First-principles data

Compound, Symmetry, Case, experiment, Functional, Remark, Result
Cs2ZnGeTe4, "I-42m, no. 121", on the lattice of Cs2ZnSnTe4, -, GW (G0W0 from PBE), -, calculated minimum direct energy gap 2.283 eV
Cs2NiF5, "P4/mmm, no. 123", -2.4% uniaxial strain along [001], -, HSE, -, maximum phonon frequency at Γ (simulation cell) 578.2 1/cm; maximum local spin moment 0.875 Bohr magnetons; strain energy Es 2.363 meV per atom; σ_uniaxial (tensile > 0) -1.508 GPa
InScGaAl2N5, "Cm, no. 8", -, -, RPA@r²SCAN, -, formation energy from the elements -1.05 eV atom⁻¹
CsRbWF6, "P3m1, no. 156", -, -, HSE, -, mean atomic volume 18.9 Å³ per atom
wurtzite BeSe, "P6_3mc, no. 186", -, -, GFN1-xTB (tight binding), -, mean atomic volume 17.0 Å³ per atom
VPt2Al, "Fm-3m, no. 225", -, -, GGA-PBEsol, doubtful: the cell is unstable against strain in DFT, elastic stiffness coefficient c11 152.0 GPa; elastic stiffness coefficient c12 239.7 GPa; elastic stiffness coefficient c44 64.45 GPa
Mo3AlGa2Sb3, Fmm2, -0.8% biaxial strain in the (100) plane, -, PET-OMAD-S (machine-learned potential), -, mean atomic volume 16.7 Å³ per atom
WO2, "Fm-3m, no. 225", +0.5% biaxial strain in the (001) plane, unstrained WO2 (P21/c): volume 11.09 Å³/atom (diffraction), GGA-PBEsol, -, mean atomic volume 9.7 Å³ per atom
ZrAgZn2, Fm-3m, -, -, GGA-PBEsol, -, formation energy from the elements -0.20 eV atom⁻¹
MnZn2CoSe4, "P-42m, no. 111", +1.5% uniaxial strain along [001], -, HSE03, without LO-TO splitting, maximum zone-center phonon frequency (no LO-TO splitting) 257 1/cm
Ga7Sn3, "C2/m, no. 12", -, -, GGA-PBEsol, -, bulk modulus 55 GPa
L10 PtMn, -, +0.8% uniaxial strain along [001], "unstrained PtMn (P4/mmm): ordered moment 4.3 μB (for Mn, neutron diffraction)", r²SCAN+rVV10, "doubtful: the run may have ended in a false, metastable or unconverged electronic or spin state", density of electronic states g(E) within roughly 0.4 eV on either side of the Fermi level 0.345 states/eV per atom; maximum local spin moment 4.002 Bohr magnetons